Relaxed structures from a DFT study of ZnSe (F-43m) with Li on 1.56% of the Zn sites (3.4×10²⁰ cm⁻³); periodic array of neutral dopants, at the undoped r2SCAN lattice

They can include metastable forms, forms that only their symmetry keeps from distorting, and reference structures, such as a clean host or a free molecule. Many lattices were held, and may come from another functional.

A doped cell (1 Li, 64 Se and 63 Zn atoms), relaxed in r2SCAN on the undoped crystal's lattice:
128
Lattice="0 11.333 11.333 11.333 0 11.333 11.333 11.333 0" pbc="T T T"
Li 0 0 0
Zn 2.817 2.817 0.031
Zn 5.667 5.667 0.002
Zn 8.516 8.516 0.031
Se 1.428 1.428 1.428
Se 4.256 4.256 1.416
Se 7.077 7.077 1.416
Se 9.906 9.906 1.428
Zn 2.817 0.031 2.817
Zn 0.031 2.817 2.817
Zn 5.663 2.835 2.835
Zn 2.835 5.663 2.835
Zn 8.499 5.67 2.835
Zn 5.67 8.499 2.835
Zn 11.302 8.516 2.817
Zn 8.516 11.302 2.817
Se 7.083 4.25 4.25
Se 4.25 7.083 4.25
Se 12.75 9.916 4.243
Se 9.916 12.75 4.243
Se 4.256 1.416 4.256
Se 1.416 4.256 4.256
Se 9.917 7.077 4.256
Se 7.077 9.917 4.256
Zn 5.667 0.002 5.667
Zn 2.835 2.835 5.663
Zn 8.499 2.835 5.67
Zn 0.002 5.667 5.667
Zn 5.667 5.667 5.667
Zn 11.331 5.667 5.667
Zn 2.835 8.499 5.67
Zn 8.499 8.499 5.663
Zn 14.161 8.505 5.661
Zn 5.667 11.331 5.667
Zn 11.333 11.333 5.654
Zn 8.505 14.161 5.661
Se 7.077 1.416 7.077
Se 4.25 4.25 7.083
Se 9.917 4.256 7.077
Se 1.416 7.077 7.077
Se 7.083 7.083 7.083
Se 12.751 7.083 7.083
Se 4.256 9.917 7.077
Se 9.916 9.916 7.081
Se 15.583 9.915 7.083
Se 12.75 12.75 7.081
Se 7.083 12.751 7.083
Se 9.915 15.583 7.083
Zn 8.516 0.031 8.516
Zn 5.67 2.835 8.499
Zn 11.302 2.817 8.516
Zn 2.835 5.67 8.499
Zn 8.499 5.663 8.499
Zn 14.161 5.661 8.505
Zn 0.031 8.516 8.516
Zn 5.663 8.499 8.499
Zn 11.332 8.498 8.498
Zn 17.005 8.505 8.505
Zn 2.817 11.302 8.516
Zn 8.498 11.332 8.498
Zn 14.168 11.335 8.498
Zn 5.661 14.161 8.505
Zn 11.335 14.168 8.498
Zn 8.505 17.005 8.505
Se 9.906 1.428 9.906
Se 12.75 4.243 9.916
Se 7.077 4.256 9.917
Se 4.256 7.077 9.917
Se 9.916 7.081 9.916
Se 15.583 7.083 9.915
Se 1.428 9.906 9.906
Se 7.081 9.916 9.916
Se 12.75 9.916 9.916
Se 18.424 9.916 9.916
Se 15.585 12.75 9.916
Se 4.243 12.75 9.916
Se 9.916 12.75 9.916
Se 7.083 15.583 9.915
Se 12.75 15.585 9.916
Se 9.916 18.424 9.916
Zn 8.516 2.817 11.302
Zn 5.667 5.667 11.331
Zn 11.333 5.654 11.333
Zn 2.817 8.516 11.302
Zn 8.498 8.498 11.332
Zn 14.168 8.498 11.335
Zn 5.654 11.333 11.333
Zn 11.333 11.333 11.333
Zn 17.012 11.333 11.333
Zn 8.498 14.168 11.335
Zn 14.168 14.168 11.332
Zn 11.333 17.012 11.333
Se 12.75 7.081 12.75
Se 15.585 9.916 12.75
Se 7.081 12.75 12.75
Se 9.916 15.585 12.75
Se 9.916 4.243 12.75
Se 7.083 7.083 12.751
Se 4.243 9.916 12.75
Se 9.916 9.916 12.75
Se 12.75 12.75 12.75
Se 18.424 12.75 12.75
Se 15.583 15.583 12.751
Se 12.75 18.424 12.75
Zn 8.505 5.661 14.161
Zn 5.661 8.505 14.161
Zn 11.335 8.498 14.168
Zn 8.498 11.335 14.168
Zn 14.168 11.332 14.168
Zn 11.332 14.168 14.168
Zn 17.005 14.161 14.161
Zn 14.161 17.005 14.161
Se 9.915 7.083 15.583
Se 7.083 9.915 15.583
Se 12.75 9.916 15.585
Se 9.916 12.75 15.585
Se 15.583 12.751 15.583
Se 12.751 15.583 15.583
Se 18.416 15.583 15.583
Se 15.583 18.416 15.583
Zn 8.505 8.505 17.005
Zn 11.333 11.333 17.012
Zn 14.161 14.161 17.005
Zn 17 17 17
Se 9.916 9.916 18.424
Se 12.75 12.75 18.424
Se 15.583 15.583 18.416
Se 18.416 18.416 18.416
